Calculated properties

| compound | symmetry | case | expt. | method | remark | result |
|---|---|---|---|---|---|---|
| Mo1 S1 Se3 W1 | #156 | -3% axial strain in the [0001] direction | - | rev-vdW-DF2 | - | cell length a 3.275 Å; c-axis lattice parameter 12.49 Å; crystal density 7.857 g/cm³; mean nearest-neighbour (NN) spacing 2.499 Å; minimum distance from Se to its nearest neighbors 2.537 Å; distance from Se to its farthest first-shell neighbor 2.539 Å |
| Al3 As2 B1 Sb2 | #38 | - | - | MACE-MPA-0 (machine-learned potential) | without LO-TO splitting | highest Γ-point phonon frequency 387 cm^-1 |
| MgSnSe2 | P4mm | - | - | HSE06@PBE | - | computed E$_g$ (direct) 1.250 eV |
| intermetallic YFe$_3$ | #166 | (0001) plane strained biaxially by -0.8% | - | DFT-PBE | - | computed band-gap energy 0.00 eV |
| cubic lead titanate | - | - | PbTiO3 (P4mm): Debye temperature 337 K (polycrystal, calorimetric, specific heat) | PET-MAD-S 1.6 (machine-learned potential) | - | longitudinal wave speed c$_L$ in a polycrystal 6.075 km/s; transverse sound velocity v$_t$ of the polycrystalline aggregate 3.421 km/s; Debye temperature derived from elastic moduli 492.6 K |
| Li2CoCl4 | Cmmm | -4.5% biaxial strain in the (001) plane | - | DFT-PBE | doubtful | CBM effective mass 6.99 mₑ |
| intermetallic LaPt$_5$ | #191 | - | - | DFT-PBEsol | - | heat of formation -0.72 eV atom⁻¹ |
| Ti3Mo3Al2C4 | P3m1 | - | - | DFT (r2SCAN) | - | heat of formation -0.56 eV atom⁻¹ |
| Co3Au3Sn2 | R3m | - | - | DFT (LDA) | - | heat of formation 0.14 eV atom⁻¹ |
| TaWC$_2$ (tantalum tungsten carbide) | #123 | (001) plane strained biaxially by -1.2% | - | SevenNet-l3i5 (machine-learned potential) | - | average volume per atom 10.8 Å^3/atom |
| palladium | #225 | - | shear modulus 46.1 GPa (fcc), Young's modulus 124 GPa (in tension), C11 227 GPa (single crystal), C12 176 GPa (single crystal, 300 K) | DFT-PBE | - | density of electronic states g(E) within roughly 0.2 eV on either side of the Fermi level 2.259 states/eV per atom; average v$_F$ 2.783 10⁵ m/s; G$_{Hill}$ 45.51 GPa; Young's modulus (Voigt–Reuss–Hill average) 125.5 GPa; c$_{11}$ 206.2 GPa; c$_{12}$ 154.7 GPa |
| Sc4InN5 | R-3m | - | - | DFT-PBEsol | - | heat of formation -1.60 eV atom⁻¹ |
| Ta$_4$N (tantalum nitride) | #221 | - | - | SevenNet-0 (machine-learned potential) | - | bulk modulus B 196 GPa |
| ZrTaMo$_2$Si$_4$ (zirconium tantalum molybdenum silicide) | #25 | - | - | DFT-PBE | - | density of electronic states g(E) within roughly 0.2 eV on either side of the Fermi level 0.639 states/eV per atom |
| Sc$_2$TaNbO$_8$ (scandium tantalum niobium oxide) | #3 | -2.25% axial strain in the [001] direction | - | DFT-PBEsol | - | average volume per atom 11.4 Å^3/atom |
| KScRu2O6 | I-42m | - | - | SevenNet-l3i5 (machine-learned potential) | - | average volume per atom 11.7 Å^3/atom |